First-principles data

ilmenite FeTiO<sub>3</sub> in R-3 by vdW-DF2 => spin magnetic moment μ<sub>S</sub> on the iron atom 3.32 μB; vs measured: ordered moment 4 μB (for Fe, approximate, neutron diffraction)
Fe3Si in Fm-3m by revTPSS => spin magnetic moment μ<sub>S</sub> on the iron atom 2.51 μB; vs measured: ordered moment 2.2 μB (DO3, for Fe, B site)
SrFe<sub>12</sub>O<sub>19</sub> in P6<sub>3</sub>/mmc by DFT-PBE => spin magnetic moment μ<sub>S</sub> on the iron atom 3.42 μB, spin magnetic moment μ<sub>S</sub> on the oxygen atom 0.35 μB
Fe2GeO4 in Fd-3m by DFT-PBE => spin magnetic moment μ<sub>S</sub> on the iron atom 3.38 μB; vs measured: ordered moment 3 μB (for Fe, give or take 0.1, in a non-coplanar order with six propagation vectors, by neutron diffraction, on a single crystal)
epsilon-FeSi in P2<sub>1</sub>3 by r²SCAN+D3 => spin magnetic moment μ<sub>S</sub> on the iron atom 0.00 μB
L12 FeNi3 in Pm-3m by OFR2 => spin magnetic moment μ<sub>S</sub> on the iron atom 2.96 μB, spin magnetic moment μ<sub>S</sub> on the nickel atom 0.73 μB; vs measured: ordered moment 2.97 μB (Cu3Au type, for Fe, ordered, neutron diffraction), ordered moment 0.62 μB (Cu3Au type, for Ni, ordered state)
CuFeS2 in I-42d by HSE06+D3 (remark: D3 may have made this false) => spin magnetic moment μ<sub>S</sub> on the iron atom 3.64 μB; vs measured: ordered moment 3.9 μB (chalcopyrite, for Fe)
L12 Fe<sub>3</sub>Pt in Pm-3m by DFT-r2SCAN => spin magnetic moment μ<sub>S</sub> on the iron atom 3.11 μB, spin magnetic moment μ<sub>S</sub> on the platinum atom 0.38 μB; vs measured: ordered moment 2.7 μB (for Fe), ordered moment 0.5 μB (ordered fcc, for Pt)